First-principles data

compound, symmetry, system, theory, remark, result, lab value
tetragonal GaAlTeO6, "P-42_1m, #113", -, SevenNet-l3i5 (machine-learned potential), -, G_VRH 107.6 GPa; aggregate Young's modulus Y (VRH) 270.1 GPa; elastic stiffness constant C11 248.9 GPa; elastic stiffness constant C12 136.2 GPa; elastic stiffness constant C13 126.7 GPa; elastic stiffness constant C33 404.0 GPa, -
HfSi2, Fddd, -, PET-OMat-S (machine-learned potential), -, V/N 16.3 Å^3/atom, HfSi2 (Cmcm): volume = 16.23 Å³/atom (diffraction)
rhombohedral Zn3GeO4, "R3m, #160", "neutral V_Zn defect (3-fold site), 32-atom cell, from the pure elements", PET-MAD-S 1.6 (machine-learned potential), doubtful: it includes the strain energy of another functional's geometry, E_f 0.61 eV, -
orthorhombic Ta-W-Mo compound TaWMo2, "Cmm2, #35", "(010) slab, 11.4 Å film", PW91, -, electronic density of states near the Fermi level (within about 0.2 eV) 0.737 states/eV per atom, -
orthorhombic Al3P2As, "Imm2, #44", "(010) slab, 11.8 Å film", PBE, -, ionisation energy 5.48 eV, -
monoclinic aluminum indium gallium nitride (AlIn2GaN4), "Cm, #8", -, PET-OMAD-S (machine-learned potential), -, maximum zone-centre vibrational frequency of the computational cell 680.2 1/cm; ΔE_mix vs. Cm In3GaN4 and Cm Al3GaN4 31.81 meV per atom, -
ferroelectric lithium tantalate, "R3c, #161", -, MACE-MPA-0 (machine-learned potential), -, V/N 10.9 Å^3/atom, "volume = 10.57 Å³/atom (293 K, diffraction)"
AlCl3, -, "Si substituting for Al in a sheet, 1 in 8", HSE03, -, electron affinity (EA) 4.68 eV, -